Calculated properties

CaCoGa5 in P4/mmm
functional: r²SCAN
energy of formation: -0.30 eV/atom

CsCr2F6 in C2/m, no. 12
functional: r2SCAN+U
energy of formation: -2.99 eV/atom

CoSO4 in I-4, no. 82
functional: r2SCAN+U
energy of formation: -1.50 eV/atom
lab value: CoSO4 (phase not stated): formation enthalpy -216.6 kcal/mol, or -1.565 eV/atom (298 K)

AgSr2AuO4 in C2/m, no. 12
functional: HSE
energy of formation: -1.50 eV/atom

Rb3Mn3O2F8 in Amm2, no. 38
functional: r2SCAN+U
energy of formation: -2.70 eV/atom

breathing pyrochlore CuInCr4S8
functional: r²SCAN
energy of formation: -0.98 eV/atom

Ca2SeCl2 in P-3m1, no. 164
functional: r2SCAN+rVV10
energy of formation: -2.60 eV/atom

ReO3-type MoO3 in Pm-3m, no. 221, spin-paired calculation
functional: r2SCAN+rVV10
energy of formation: -1.97 eV/atom
lab value: MoO3 (Pnma): formation enthalpy -745.3 kJ/mol (298 K, Kubaschewski thermochemical tables)

Li2OsO4 in I41md, no. 109
functional: r²SCAN
energy of formation: -1.59 eV/atom

MgNiGeO4 in Imma, no. 74
functional: r2SCAN+U
energy of formation: -2.06 eV/atom

BaHg2In in Fm-3m, no. 225
functional: r²SCAN
energy of formation: -0.48 eV/atom

AlB2-type WB2
functional: r²SCAN
energy of formation: -0.05 eV/atom

LaMgCo2Ni2 in Imm2, no. 44
functional: r²SCAN
energy of formation: -0.07 eV/atom

RbMnCrSe2 in P3m1, no. 156
functional: r²SCAN
energy of formation: -0.92 eV/atom

inverse spinel Co2SnO4 in Imma, no. 74
functional: r²SCAN
energy of formation: -1.42 eV/atom

ordered Rb0.5Li0.5F in C2/c, no. 15
functional: GGA-PBE
energy of formation: -2.80 eV/atom

Ag2CoF5 in C2/c, no. 15
functional: r²SCAN
energy of formation: -1.71 eV/atom

Pr3Lu2Au4 in P63/mcm, no. 193
functional: r²SCAN
energy of formation: -0.72 eV/atom

NaLuSe2 in R-3m, no. 166
functional: r²SCAN
energy of formation: -1.93 eV/atom

FeTeSe in P213, no. 198, spin-paired calculation
functional: r²SCAN
energy of formation: -0.12 eV/atom

NbSeI3 in P2/c, no. 13
functional: r2SCAN+D4
energy of formation: -0.64 eV/atom

ordered AuI0.25Cl1.75 in P1, no. 1
functional: r²SCAN
energy of formation: -0.35 eV/atom

TaC in P63/mmc
functional: GGA-PBEsol
energy of formation: -0.66 eV/atom
lab value: TaC (cubic face-centered, Fm-3m): formation enthalpy -34 kcal/mol

Sr2TaMoO6 in P21/c
functional: r2SCAN+U
energy of formation: -3.10 eV/atom

Ca2CuFeO3Se in P4/nmm, no. 129
functional: r²SCAN
energy of formation: -2.07 eV/atom

vacancy-ordered double perovskite Cs2TiI6
functional: GGA-PBE
energy of formation: -1.15 eV/atom

Cs2LiMnO4 in Pmn21
functional: r2SCAN+U
energy of formation: -1.84 eV/atom

SrMnO3 in R-3m, no. 166
functional: r2SCAN+U
energy of formation: -2.54 eV/atom

Sr2GaSbO6 in I4/m
functional: r²SCAN
energy of formation: -2.47 eV/atom

Bi2Mg2Ti2O9 in Pbam, no. 55
functional: r²SCAN
energy of formation: -2.58 eV/atom

RbBr7 in R-3m, no. 166
functional: r2SCAN+rVV10
energy of formation: -0.49 eV/atom

LuHfTi2Ge2 in P4/nmm, no. 129
functional: r²SCAN
energy of formation: -0.74 eV/atom